Computed values

PBE+D3(BJ) run on CaHCl (P63/mmc, no. 194), (11-20) surface plane, 7.7 Å thick film finished: computed direct band gap = 3.353 eV
PET-OMat-S (machine-learned potential) run on AuCuSn8 (C222, no. 21), (100) surface plane, 6.4 Å thick film finished: surface energy σ = 0.4 J/m²
HSE06@PBE run on WMo3SSe7 (P3m1, no. 156) finished: computed widest band gap in the vicinity of the Fermi level = 1.223 eV, computed E_gap (HOMO-LUMO) = 1.223 eV
GGA-PBE run on AgCuBr2 (R3m, no. 160), (11-20) surface plane, 8.4 Å thick film finished: average nearest-neighbor distance = 2.480 Å, slab thickness between the outermost nuclei = 7.085 Å, separation of the closest pair of atoms = 2.396 Å
GGA-PBEsol run on Sn2CGe (R3m, no. 160), (11-20) surface plane, 5.9 Å thick film finished: EA = 4.2 eV
GGA-PBEsol run on AgCuIn4 (I422) finished: average DOS within approximately ±0.2 eV of the Fermi level = 0.386 states/eV per atom
PBE+D3(BJ) run on ordered Ge0.5Si0.5O2 (C2221, no. 20), neutral v_{Si}, relative to the pure elements, supercell of 24 atoms (remark: doubtful: it includes the strain energy of another functional's geometry) finished: defect formation energy = 14.1 eV
PBEsol+D3(BJ) run on In2GaAlO6 (P-6m2, no. 187), neutral v_{In}, supercell of 30 atoms finished: total spin magnetic moment of the cell = 3 μB, largest local spin magnetic moment μ_spin = 0.358 μB
GGA-PBEsol run on PbGe3Te4 (Cm, no. 8), neutral Ge_{Te} (site 3 of 3), supercell of 24 atoms finished: average outward displacement of the defect's nearest neighbors = -0.230 Å, maximum host-atom displacement Δr_max = 0.301 Å
MACE-MPA-0+D3(BJ) (machine-learned potential) run on ordered ZnTe0.25S0.75 (P-43m, no. 215) finished: energy of mixing ΔE_mix (reference states: ZnTe and ZnS, both in space group F-43m) = 63.42 meV atom⁻¹
GGA-PBE run on SiGe11 (P3m1, no. 156), In_{Si}, substituted fraction x = 1/4 (remark: doubtful: the moment doesn't fit the electron count, so bands are partly filled on this k-mesh) finished: total spin magnetic moment of the cell = 0.552 μB, largest local spin magnetic moment μ_spin = 0.025 μB
HSE06@PBE run on Zn2GeP2Cl2 (C2), sheet, 2 layers (remark: doubtful) finished: VBM depth below vacuum = 4.4 eV
MS2 run on SnPbPt2S3Se5, sheet (remark: doubtful) finished: EA = 5.3 eV
MACE-MPA-0 (machine-learned potential) run on Na3LiC2O6 (Cm, no. 8) finished: mean atomic volume = 12 Å3/atom
GGA-PBEsol run on Co3NiSiGe (Pm, no. 6) finished: enthalpy of formation = -0.4 eV atom⁻¹
r2SCAN meta-GGA run on B1 ZnO finished: mean atomic volume = 10 Å3/atom; vs expt.: ZnO (P63mc): volume = 11.90 Å³/atom (293 K, diffraction)